DFT results

## ordered Ni2Sn0.5Si0.5O4 (F-43m, no. 216), at 8 GPa
HSE06 results
maximum atom-resolved spin moment: 1.724 Bohr magnetons

## chromium silver selenide CrAg3Se4 (P-43m, no. 215)
PBEsol+DMFT results
largest long-lived d-shell local moment in the paramagnetic state: 1.673 Bohr magnetons
highest instantaneous on-site magnetic moment of the d electrons: 2.469 Bohr magnetons
quasiparticle mass enhancement factor m*/mb: 2.425

## V8Au (I4/mmm), +1% biaxial strain in the (001) plane
HSE06 results
calculated band-gap energy: 0.0 eV

## W-Ni compound WNi2 (Cmcm, no. 63)
MS2 results
density of states within about 0.2 eV of the Fermi energy: 0.426 states/eV per atom

## chalcopyrite CuGaSe2, under biaxial strain of +1.5% in the (110) plane
r2SCAN results
remark: without LO-TO splitting
highest optical phonon frequency at Γ: 239 1/cm
experimental value: unstrained CuGaSe2 (I-42d): highest zone-centre phonon 257 cm⁻¹ (polarised infrared reflectivity)

## SeTeTi (P-3m1, no. 164)
PBEsol+DMFT results
largest long-lived d-shell local moment in the paramagnetic state: 0.109 Bohr magnetons
highest instantaneous on-site magnetic moment of the d electrons: 1.511 Bohr magnetons
quasiparticle mass enhancement factor m*/mb: 1.155

## AuSbO4 (I-4)
r2SCANh results
calculated band-gap energy: 3.0 eV

## Au-In-Sn compound AuInSn (P4_2/mmc, no. 131)
r2SCAN results
density of states within about 0.2 eV of the Fermi energy: 0.319 states/eV per atom
polarization-averaged intraband plasma energy: 6.543 eV
free-carrier plasma energy in the ab plane: 6.646 eV
ħω_p,c: 6.332 eV
orientation-averaged ρλ product: 13.19 10⁻¹⁶ Ω m²
bulk resistivity × MFP, basal plane: 12.82 10⁻¹⁶ Ω m²

## NiRhAl2 (P4/mmm)
BEEF-vdW results
softest optical mode frequency at q = 0 (negative if unstable): 120.8 1/cm

## CaF2-type Al2Pt, uniaxial strain ε = -3.6% along [001]
LAK results
average volume per atom: 17 Å3/atom
experimental value: unstrained Al2Pt (Fm-3m): volume 17.20 Å³/atom (diffraction)

## WMoPtAl (F-43m)
MACE-MPA-0 (machine-learned potential) results
remark: without LO-TO splitting
highest optical phonon frequency at Γ: 250 1/cm

## VTaCN (P31m)
PBEsol results
softest optical mode frequency at q = 0 (negative if unstable): 125.7 1/cm
phonon resistivity ρph perpendicular to c at room temperature: 60.57 μΩ cm
300 K lattice-scattering resistivity along c: 74.60 μΩ cm
e-ph coupling constant: 0.542
electronic mean free path ℓ at room temperature: 3.421 nm